Task: estimate the PBE result for TaNbO5 [P21/m] (at 8 GPa).
Answer: hole mass (harmonic mean over directions) 2.003 m_e

Q: What does PBEsol give for Ge3Si [P3m1, trigonal] (-2.25% biaxial strain in the (0001) plane)?
A: The volume is 21.3 Å³ per atom.

Q: What does r²SCAN give for C2N3Zr5 [R-3m, rhombohedral] (-3% biaxial strain in the (0001) plane)?
A: The volume is 12.0 Å³ per atom.

Task: estimate the PBEsol result for SSeSnZn [Amm2, orthorhombic] (at 6 GPa).
Answer: volume 19.2 Å³ per atom

Task: estimate the PBE result for HfZr [P-6m2, hexagonal].
Answer: formation energy 0.00 eV per atom

Q: What does MACE-MPA-0 (machine-learned potential) give for CdHgSTe [P-4m2, tetragonal]?
A: The bulk modulus is 38 GPa.

Q: What does r²SCAN give for BaO6SrTi2 [Cm, monoclinic]?
A: The lattice constant a is 5.612 Å, the lattice constant b is 5.604 Å, the lattice constant c is 7.925 Å, the density is 5.552 g/cm³, the mean distance to the nearest neighbour is 2.069 Å and the β of the conventional cell is 90.11 °.

Q: What does HSE06@PBE give for Na2O [P63/mmc, hexagonal]?
A: The theoretical band gap is 2.99 eV.

Q: What does LDA give for CsCl-type CuZr (+3% biaxial strain in the (111) plane, other dimensions held)?
A: The density of states within about 0.2 eV of the Fermi level is 1.396 states/eV per atom, the mean Fermi velocity is 2.906 10⁵ m/s and the energy relative to the unstrained cell is 25.30 meV/atom.

Q: What does PBEsol give for Na5InSe2S2 [P21] (+1% uniaxial strain along [001])?
A: The lattice constant a is 6.800 Å, the lattice constant b is 9.046 Å, the lattice constant c is 7.977 Å, the density is 3.058 g/cm³, the mean distance to the nearest neighbour is 2.662 Å and the shortest distance from Na to its first shell of neighbours is 2.719 Å.

Task: estimate the PBEsol result for RbInH4 [I-4m2].
Answer: shear modulus (Hill average) 1.99 GPa, Young's modulus (Hill average) 5.60 GPa, elastic constant C11 14.78 GPa, elastic constant C12 13.14 GPa and elastic constant C13 4.94 GPa

As measured, AlGaO3 (alloy, R-3c) has a band gap of 6.45 eV (film, XPS energy-loss onset).
Q: What does HSE06@PBE give for AlGaO3 [Cm, monoclinic] (-3% biaxial strain in the (010) plane, other dimensions held)?
A: The theoretical band gap is 5.30 eV.

Task: estimate the LDA+U result for GeSnO2 [P4mm] (on the lattice of CdSnO2).
Answer: hole mass (harmonic mean over directions) 1.126 m_e

Q: What does PBEsol give for MnFe2 [C2/m]?
A: The volume is 10.5 Å³ per atom.

Task: estimate the B3LYP result for CdO2Zn [R3m, rhombohedral] (+2% uniaxial strain along [0001]).
Answer: theoretical band gap 1.66 eV

Task: estimate the PBE+U result for BaNi2O8Si2 [P-3m1, trigonal].
Answer: lattice constant a 5.484 Å and lattice constant c 7.942 Å